Calculated properties

| Formula | Symmetry | Case | Functional | Remark | Result | measured |
|---|---|---|---|---|---|---|
| AgCuS2 | P21/c | -2.4% equibiaxial strain in (001) | DFT-PBE | - | cell length a 5.444 Å; unit-cell edge length b 4.650 Å; lattice parameter c 6.247 Å; ρ_calc 5.035 g cm⁻³; average nearest-neighbor distance 2.320 Å; d_min(Ag–first shell) 2.446 Å | - |
| ordered Al0.75In0.25 | Pm-3m | -1.5% equibiaxial strain in (111) | DFT-PBE | - | lowest Γ-point phonon frequency excluding acoustic modes (imaginary reported as negative) 79.75 1/cm | - |
| sodium tetrathiotantalate | P-43m | - | DFT-PBEsol | doubtful | lowest Γ-point phonon frequency excluding acoustic modes (imaginary reported as negative) -30.28 1/cm | - |
| ordered Ge0.25Si0.75O2 | C2 | +1.2% equibiaxial strain in (001) | PET-OMAD-S (machine-learned potential) | - | strain-induced change in total energy 0.653 meV atom⁻¹; ⟨σ_∥⟩ (tension positive) 0.578 GPa | - |
| ordered Cs0.5K0.5CaAs | Pmmm | - | DFT-PBEsol | - | E_f -0.62 eV/atom | - |
| B2PrV | Pnma | - | DFT-PBE | - | average volume per atom 15.5 Å³ per atom | - |
| ordered SnS0.25Se0.5Te0.25 | Pmmm | - | DFT-r2SCAN | - | cell length a 4.267 Å; unit-cell edge length b 6.095 Å; lattice parameter c 8.521 Å; ρ_calc 5.937 g cm⁻³; average nearest-neighbor distance 2.971 Å; d_min(S–first shell) 2.893 Å | - |
| GeHfO4 | P-3m1 | P3m1 order with 38% unlike pairs | DFT-PBEsol | - | E_f -2.36 eV/atom | - |
| rock-salt titanium(IV) carbide | - | - | LDA (VWN) | - | near-Fermi-level density of states (DOS, window half-width ≈ 0.2 eV) 0.154 states/eV per atom; mean Fermi speed 5.531 10⁵ m/s | - |
| BMgNaO3 | C2/c | - | DFT-PBEsol | - | effective mass of electrons 0.46 m_e | - |
| hexagonal cadmium(II) telluride | - | [0001] axis strained uniaxially by -0.5% | DFT-PBE | - | average volume per atom 36.2 Å³ per atom | unstrained CdTe (F-43m): volume = 34.01 Å³/atom (diffraction) |
| tantalum(IV) selenide | R-3m | - | PBE+D3(BJ) | - | c-axis resistivity–mean free path product 42.04 10⁻¹⁶ Ω m² | - |
| ordered Ga0.5Al0.5As | Cm | - | WC | - | calculated band gap 0.82 eV | - |
| ordered In0.75Ga0.25Bi | P-43m | - | DFT-PBE | - | E_f 0.01 eV/atom | - |
| NaLaRu2O6 | P4/mmm | - | DFT-PBE | - | average volume per atom 12.1 Å³ per atom | - |
| ordered Sn0.25Ge0.5Si0.25O2 | Cmm2 | - | PET-OMat-S (machine-learned potential) | - | Voigt–Reuss–Hill shear modulus 118.0 GPa; E_VRH 297.0 GPa | - |
| Ca3O5Zn2 | R-3m | - | DFT-PBE | - | average volume per atom 12.3 Å³ per atom | - |
| fluorite-type PtSn2 | - | - | DFT-PBEsol | - | C44 23.75 GPa | - |
| HfO8Si2Ta | C2/m | - | PBE+D3(BJ) | - | average volume per atom 12.4 Å³ per atom | - |
| PtS8Sn3 | R-3m | - | DFT-PBEsol | - | average volume per atom 22.5 Å³ per atom | - |
| ordered GaSe0.5S0.5 | - | two-dimensional crystal | DFT-PBEsol | without LO-TO splitting | highest Γ-point phonon frequency 338 1/cm | - |
| CSnTeZn | I212121 | +1% equibiaxial strain in (001) | PET-OMat-S (machine-learned potential) | - | strain-induced change in total energy 1.623 meV atom⁻¹; ⟨σ_∥⟩ (tension positive) 1.152 GPa | - |
| ordered Zr0.5Ti0.5O2 | I-4m2 | -1% equibiaxial strain in (001) | MACE-MPA-0+D3(BJ) (machine-learned potential) | without LO-TO splitting | highest Γ-point phonon frequency 639 1/cm | unstrained Zr0.5Ti0.5O2 (zirconium titanate, Zr/Ti disordered, Pbcn): highest zone-centre phonon = 790 cm⁻¹ (powder, Raman spectroscopy) |
| NaI | Fm-3m | +1% biaxial strain in the (111) plane, other dimensions held | DFT-PBE | - | hole eff. mass (directional harmonic avg.) 0.859 m_e; strain-induced change in total energy 0.746 meV atom⁻¹; ⟨σ_∥⟩ (tension positive) 0.330 GPa | - |
| Ba2O9SrTi3 | Amm2 | - | DFT-PBE | - | E_f -3.14 eV/atom | - |
| CdZnS2 | P3m1 | - | DFT-PBEsol | - | C33 127.4 GPa; C44 19.99 GPa | - |
| CoFe2Mn | C2/m | [100] axis strained uniaxially by -2.4% | SevenNet-0 (machine-learned potential) | doubtful: it relaxed to a cell whose proportions differ from the given one's by over 8% | strain-induced change in total energy 5.515 meV atom⁻¹; stress along the uniaxial loading direction (positive for tension) -5.965 GPa | - |
| ordered In0.25Ga0.625Al0.125N | P3m1 | -0.8% equibiaxial strain in (0001) | DFT-PBE | - | hole eff. mass (directional harmonic avg.) 0.569 m_e; strain-induced change in total energy 1.785 meV atom⁻¹; ⟨σ_∥⟩ (tension positive) -2.771 GPa | - |
| Ba2ZrTiO6 | P4/mmm | +1.2% uniaxial strain along [110] | DFT-PBE | - | avg. transverse strain ε_T -0.278 % | - |
| ClI2K3 | P-3m1 | +2.4% equibiaxial strain in (11-20) | DFT-r2SCAN | - | strain-induced change in total energy 3.313 meV atom⁻¹; ⟨σ_∥⟩ (tension positive) 0.538 GPa | - |
| N3Ta2Zr | C2/m | pressure: 2.5 GPa | PET-MAD-S 1.6 (machine-learned potential) | - | average volume per atom 11.1 Å³ per atom | - |
| WMo7Ir5Pt3 | Pm | +2% uniaxial strain along [001] | DFT-PBE | - | near-Fermi-level density of states (DOS, window half-width ≈ 0.4 eV) 0.605 states/eV per atom | - |